Simulation summary

Compound	Symmetry	Case	Theory	Remark	Result	measured
monoclinic SrMg2Ga2N4	Cm, #8	-	DFT-HSE06	-	computed minimum direct band gap 2.99 eV	-
chalcopyrite AgGaTe2	-	-	DFT-r2SCAN	-	magnetic moment 0.00 μ_B/atom	-
orthorhombic Fe5Ga3	Cmmm, #65	-	DFT-r2SCAN	-	computed band gap Eg 0.00 eV	-
TTCP (Ca4O(PO4)2)	-	-	DFT-r2SCAN	-	mean atomic volume 13.1 Å³ per atom	volume 13.29 Å³/atom (diffraction)
orthorhombic Cs2VF5	Pnma, #62	-	r2SCAN+U	-	highest magnetic moment on any atom 1.51 μ_B; μ0M 0.00 T; energy change from FM to the most stable non-FM ordering -6 meV per magnetic atom	-
hexagonal NaCaP	P-62m, #189	-	derived from r2SCAN and from AFQMC on cohesion (with the RPA's size correction)	-	E_coh/V (AFQMC) 0.1348 eV/Å³	-
hexagonal Ho6CoPb2	P-62m, #189	-	DFT-r2SCAN	4f moments left out	magnetic moment 0.32 μ_B/atom	-
rhombohedral Sr3(AsO4)2	R-3m, #166	(11-20)-oriented surface	r2SCAN+rVV10	-	γ_surf 0.96 J m-2	-
Mg2Al2Te2Se3	P-3m1	-	DFT-HSE06	-	computed minimum direct band gap 3.01 eV	-
cubic In3AlP4	P-43m, #215	(110)-oriented surface	DFT-r2SCAN	-	γ_surf 0.79 J m-2	-
Zr4C3N	R-3m	-	the RPA on the bulk modulus (on r2SCAN's orbitals)	-	B_RPA 242 GPa	-
HgSH	P21/c	-	r2SCAN+D4	-	density 6.31 g/cm3; energy above the convex hull of competing phases 31 meV atom⁻¹	-
monoclinic Tl2Sn2S5	C2/c, #15	(021)-oriented surface	r2SCAN+rVV10	-	γ_surf 0.34 J m-2	-
trigonal Sn3Te2S	P-3m1, #164	-	r2SCAN+rVV10	-	formation energy -0.31 eV per atom	-
BaPd5Si2	Immm	-	DFT-r2SCAN	-	density 8.35 g/cm3; energy above the convex hull of competing phases 4 meV atom⁻¹; atomization energy per atom 4.69 eV per atom; N(EF) 0.42 per eV per atom	-
wurtzite-derived Zn3MoN4	-	(230)-oriented surface	DFT-r2SCAN	-	γ_surf 1.06 J m-2	-